According to r2SCAN meta-GGA, Ca2Pt4AgSi3 in P-4m2, #115 has an electronic density of states N(E_F) with SO coupling of 0.50 per eV per atom.
At the r2SCAN meta-GGA level, LaYAl3 in Cmcm, #63 shows a CIE L* of 74, a color coordinate a* of 2, a color parameter b* of -2 and a C*_ab of 3.
At the r2SCAN meta-GGA level, Ac2Ti2O7 in Cmc2_1, #36 shows an electron occupation of the 6d subshell per actinium atom of 1.0, a band center ε_6d − E_VBM of occupied Ac states of -2.50 eV, an electron occupation of the 5f subshell per actinium atom of 0.4, a band center ε_5f − E_VBM of occupied Ac states of -1.82 eV, an electron occupation of the 3d subshell per titanium atom of 2.0 and a band center ε_3d − E_VBM of occupied Ti states of -2.75 eV.
According to r2SCAN+rVV10, C7H17Br2MnNO4 in P2_1, #4 has an average volume of nitrogen atoms by Bader partitioning of 10.4 Å^3, an average volume of hydrogen atoms by Bader partitioning of 5.6 Å^3, an average volume of manganese atoms by Bader partitioning of 10.7 Å^3, an average volume of carbon atoms by Bader partitioning of 8.0 Å^3, an average volume of oxygen atoms by Bader partitioning of 14.4 Å^3 and an average volume of bromine atoms by Bader partitioning of 38.6 Å^3.
According to HSE06 hybrid DFT, RaZr(PO4)2 in C2/m, #12 has a theoretical lowest direct bandgap of 6.23 eV, a theoretical band-gap energy (incl. SOC) of 6.15 eV and a theoretical smallest direct gap including spin–orbit coupling (SOC) of 6.21 eV.
At the r2SCAN meta-GGA level, BaScO3 in Pm-3m shows a single-crystal elastic constant C11 of 236 GPa, a single-crystal elastic constant C12 of 73.0 GPa and a single-crystal elastic constant C44 of 35.8 GPa.
According to r2SCAN meta-GGA, MoPt2-type VNi2 has a CIE L* of 84, a color coordinate a* of -2, a color parameter b* of -3 and a C*_ab of 4.
According to r2SCAN+rVV10, anti-Ruddlesden–Popper Ba4As2O in I4/mmm, #139 has a conduction-band effective mass parallel to the ab plane of 0.22 m0 and a m_e*[001] of 0.84 m0.
According to r2SCAN meta-GGA, Lu2CTe in P63/mmc has a worst-axis ρ_0λ of 119 ×10⁻¹⁶ Ω m².
At the r2SCAN+U level, SrMnP2O7 in P21/c shows a single-crystal elastic constant C11 of 126 GPa, a single-crystal elastic constant C12 of 53.0 GPa, a single-crystal elastic constant C13 of 42.4 GPa, a single-crystal elastic constant C22 of 132 GPa, a single-crystal elastic constant C23 of 36.8 GPa and a single-crystal elastic constant C33 of 99.4 GPa.
According to r2SCAN meta-GGA, CoNi2Pd in P4/mmm, #123 has a G-modulus of 86.6 GPa, an E of 228 GPa, a ν of 0.32, a density of 9.98 g/cm3, a hydrostatic bulk modulus of 209 GPa and a universal anisotropy index (5G_V/G_R + K_V/K_R − 6) of 0.84.
At the r2SCAN meta-GGA level, Pb2Bi2O7 in Cm, #8 shows a theoretical smallest direct gap including spin–orbit coupling (SOC) of 1.11 eV.
According to r2SCAN+U, triplite manganese(II) phosphate fluoride has a single-crystal elastic constant C44 of 45.9 GPa, a single-crystal elastic constant C55 of 45.7 GPa, a single-crystal elastic constant C66 of 35.1 GPa, a single-crystal elastic constant C15 of -7.6 GPa, a single-crystal elastic constant C25 of -9.1 GPa and a single-crystal elastic constant C35 of 8.5 GPa.
According to r2SCAN meta-GGA, Y2Ir2Cu in Immm, #71 (remark: metallic, and in good metals electrons carry most of the heat) has an electronic heat conductivity λ_e at room temperature by the Wiedemann–Franz–Lorenz law of 21 W/m-K, a ratio of bulk to shear moduli (K/G) of 3.18, a longitudinal elastic wave velocity (v_l) of 4.18 km s⁻¹, a sound velocity v_T (shear mode) of 1.97 km s⁻¹, a Debye velocity of 2.22 km s⁻¹, a Debye temperature (Θ_D) of 245 K and a glass limit of κ_lat of 0.62 W/m-K.
According to r2SCAN+rVV10, dibasic lead sulfate (Pb3O2(SO4)) in Cmcm, #63 has an electron DOS effective mass of 0.91 m0, an effective density of states in the conduction band at room temperature of 2.2e+19 cm^-3, a CB1–CB2 separation of 0.21 eV, an effective mass of a hole (m*_h) of 7.3 m0, a m_dh* of 12 m0 and an effective density of states for holes at room temperature of 1e+21 cm^-3.
At the r2SCAN shifted to the HSE06 gap level, Fe2VS4 in Cm, #8 shows a static refractive index n(0) of 4.10, an electronic part of the relative permittivity (ε_el) of 16.8, a real part of the complex refractive index at 589 nm of 3.76, an optical birefringence (λ → ∞) of 0.519, a birefringence at 589 nm of 1.286 and an optical absorption edge at 1 μm⁻¹ (direct transitions only) of 1.02 eV.
At the r2SCAN meta-GGA level, La2ScAlS6 in P2_1/c, #14 shows a m_e* at 2° from the ab-plane normal of 0.90 m0, a m_e* along b of 1.2 m0 and an electron effective mass at 2° from the a axis of 2.0 m0.
According to r2SCAN meta-GGA, LuPdGa in Pnma, #62 has an interband contribution to ε_2 at 0.5 eV of 85, an interband contribution to ε_2 at 0.75 eV of 55, an interband contribution to ε_2 at 1 eV of 30, an interband contribution to ε_2 at 1.25 eV of 21, an interband contribution to ε_2 at 1.5 eV of 19 and an interband contribution to ε_2 at 2 eV of 15.
According to r2SCAN+rVV10, Y6Rh2Te3S in C2/m, #12 has a theoretical VBM–CBM gap of 0.0 eV.
According to r2SCAN meta-GGA, Fe4Pd15Sb in P4/mmm, #123 has an average volume of iron atoms by Bader partitioning of 10.9 Å^3, an average volume of palladium atoms by Bader partitioning of 15.7 Å^3 and an average volume of antimony atoms by Bader partitioning of 16.8 Å^3.
At the r2SCAN+rVV10 level, AgGa5Se8 in P-42m, #111 shows an electron occupation of the 4d subshell per silver atom of 9.8, a band center ε_4d − E_VBM of occupied Ag states of -3.34 eV, an electron occupation of the 4s subshell per gallium atom of 1.0, a band center ε_4s − E_VBM of occupied Ga states of -7.78 eV, an electron occupation of the 4p subshell per gallium atom of 1.7 and an electron occupation of the 4p subshell per selenium atom of 4.5.
At the r2SCAN meta-GGA level, Sr2NiZn7 in P-4m2, #115 shows a reflectance at 450 nm of 63 %, a reflectance at 550 nm of 67 %, a reflectance at 633 nm of 71 % and a reflectance at 650 nm of 71 %.
At the HSE06 hybrid DFT level, Rb2KNpCl6 in P2_1/c, #14 shows a theoretical lowest direct bandgap of 3.83 eV.
At the r2SCAN meta-GGA level, CsC2AsH6Se2 in C2/c shows a cell volume per atom of 19 Å³ per atom. When it is measured, the volume is 18.13 Å³/atom (292 K, diffraction).